{"compound": "RbAuZrTe₃", "space_group": "P2₁/m", "method": "r2SCAN+rVV10", "number of electrons in occupied 5s states per Te atom": 1.8, "band center ε_5s − E_VBM of occupied Te states [eV]": -11.44, "number of electrons in occupied 5p states per Te atom": 4.6, "band center ε_5p − E_VBM of occupied Te states [eV]": -2.85}
{"compound": "Sc4InC2Bi", "space_group": "P-6m2", "method": "r2SCAN", "number of electrons in occupied 3d states per Sc atom": 1.7, "number of electrons in occupied 5s states per In atom": 1.3, "occupied In 5s band center relative to the Fermi level [eV]": -4.96, "number of electrons in occupied 5p states per In atom": 2.3, "occupied In 5p band center relative to the Fermi level [eV]": -1.89, "number of electrons in occupied 2p states per C atom": 3.5}
{"compound": "V5Te8", "space_group": "P-3m1", "method": "r2SCAN+rVV10", "ρ × λ (worst axis) [×10⁻¹⁶ Ω m²]": 76.9, "transport spin polarisation [%]": -9}
{"compound": "Hf₅ZrN₄", "space_group": "C2/m", "method": "r2SCAN", "formation energy [eV atom⁻¹]": -1.5}
{"compound": "Sr₂Zn(BO₃)₂", "space_group": "C2/m", "method": "r2SCAN", "principal component of the electric field gradient at the strontium site [×10²¹ V/m²]": 4.15, "EFG asymmetry (Sr)": 0.24, "absolute value of the nuclear quadrupole coupling constant of strontium [MHz]": 30.6, "highest ν_NQR(Sr) [MHz]": 5.08, "principal component of the electric field gradient at the zinc site [×10²¹ V/m²]": 6.55, "EFG asymmetry (Zn)": 0.27}
{"compound": "Ti6CO2", "space_group": "Pnnm", "method": "r2SCAN", "volume per atom [Å^3/atom]": 12}
{"compound": "Sr₃Al₂Sb₄", "space_group": "C2/c", "method": "r2SCAN+rVV10", "formation energy [eV atom⁻¹]": -0.9}
{"compound": "C10H6Cl2N2O2", "space_group": "P21/c", "method": "r2SCAN + spin-orbit coupling", "VB spin splitting [meV]": 0.00, "valence-band spin-splitting coefficient α [eV Å]": 0.00, "CB spin splitting [meV]": 0.00, "CB spin-splitting coefficient α [eV Å]": 0.00}
{"compound": "C₁₄H₁₈Cl₂N₂S₂", "space_group": "P2₁/c", "method": "r2SCAN+rVV10", "formation energy [eV atom⁻¹]": -0.1}
{"compound": "Pd₃Bi₂Sb₂", "space_group": "C2/m", "method": "r2SCAN", "width of the hyperbolic frequency range [eV]": 0.00, "mean imaginary part of the interband dielectric function from 800 to 2500 nm": 54}
{"compound": "cubic double perovskite strontium chromium rhenium oxide", "method": "r2SCAN+U", "Sr 4d partial density of states at the Fermi level per eV per Sr atom": 0.043, "Cr 3d partial density of states at the Fermi level per eV per Cr atom": 0.042, "Re 5d partial density of states at the Fermi level per eV per Re atom": 1.45, "O 2p partial density of states at the Fermi level per eV per O atom": 0.16}
{"compound": "C₃H₆Br₂Cu₂N₆", "space_group": "P2₁/m", "method": "r2SCAN+rVV10", "formation energy [eV atom⁻¹]": -0.3}
{"compound": "Ag₇Al", "space_group": "P4/mmm", "method": "r2SCAN", "imaginary part of the interband dielectric function at 0.5 eV": 83, "imaginary part of the interband dielectric function at 0.75 eV": 29, "imaginary part of the interband dielectric function at 1 eV": 17, "imaginary part of the interband dielectric function at 1.25 eV": 12, "imaginary part of the interband dielectric function at 1.5 eV": 8.3, "imaginary part of the interband dielectric function at 2 eV": 2.6}
{"compound": "Sc2TaWC4", "space_group": "P2/m", "method": "r2SCAN", "ħω_p (intraband, unscreened) [eV]": 4.91, "minimum principal-axis bare plasma energy ħω_p,min [eV]": 4.67, "ħω of the lowest plasmon [eV]": 22.17, "solar-weighted absorptance of an optically thick sample [%]": 52, "VLT (10 nm film) [%]": 29, "width of the hyperbolic frequency range [eV]": 0.00}
{"compound": "CuMgMn₃O₈", "space_group": "C2/m", "method": "r2SCAN+U", "m_e* [m_0]": 3.00}
{"compound": "Sr3MgPt8", "space_group": "R3m", "method": "r2SCAN", "Fermi-level density of states [per eV per atom]": 0.54}
{"compound": "Cu2U3O8(CO3)2(OH)2·4H2O", "space_group": "P-1", "method": "r2SCAN+rVV10", "B/G": 1.96, "speed of sound (longitudinal) [km/s]": 4.09, "transverse elastic wave velocity v_t [km/s]": 2.25, "average sound velocity [km/s]": 2.51, "Θ_D [K]": 335, "lower limit of lattice thermal conductivity [W/(m·K)]": 0.96}
{"compound": "La₂YAg₂Al₇", "space_group": "R-3m", "method": "r2SCAN", "principal component of the electric field gradient at the lanthanum site [×10²¹ V/m²]": -3.47, "EFG asymmetry (La)": 0.00, "absolute value of the nuclear quadrupole coupling constant of lanthanum [MHz]": 17.3, "highest ν_NQR(La) [MHz]": 3.70, "principal component of the electric field gradient at the yttrium site [×10²¹ V/m²]": 2.61, "EFG asymmetry (Y)": 0.00}
{"compound": "KBiP₂S₆", "space_group": "P2₁", "method": "r2SCAN", "effective mass of holes at 17° to the c-axis [m_0]": 1.2, "m* of holes at 17° from the normal to (100) [m_0]": 2.1, "effective hole mass parallel to b [m_0]": 5.3}
{"compound": "cubic perovskite BaNbO₃", "method": "r2SCAN", "Re ε_r at 633 nm wavelength": -0.95, "imaginary part of the dielectric function at 633 nm": 0.29}
{"compound": "Ca₂YbAsCl₃", "space_group": "P4/mmm", "method": "r2SCAN+rVV10", "energy above the convex hull [meV per atom]": 8, "cohesive energy (E_coh) [eV atom⁻¹]": 4.28, "D_calc [g cm⁻³]": 3.92, "E_form (SOC) [eV atom⁻¹]": -2.311}
{"compound": "NaCdVO₄", "space_group": "Cmcm", "method": "r2SCAN", "volume per atom [Å^3/atom]": 14, "lab value": "volume 13.19 Å³/atom (diffraction)"}
{"compound": "Ag₃Zn₅", "space_group": "Cmmm", "method": "r2SCAN", "formation energy [eV atom⁻¹]": 0.0}
{"compound": "Mg5Ir4Sn", "space_group": "C2/m", "method": "r2SCAN", "principal component of the electric field gradient at the tin site [×10²¹ V/m²]": 9.45, "EFG asymmetry (Sn)": 0.52}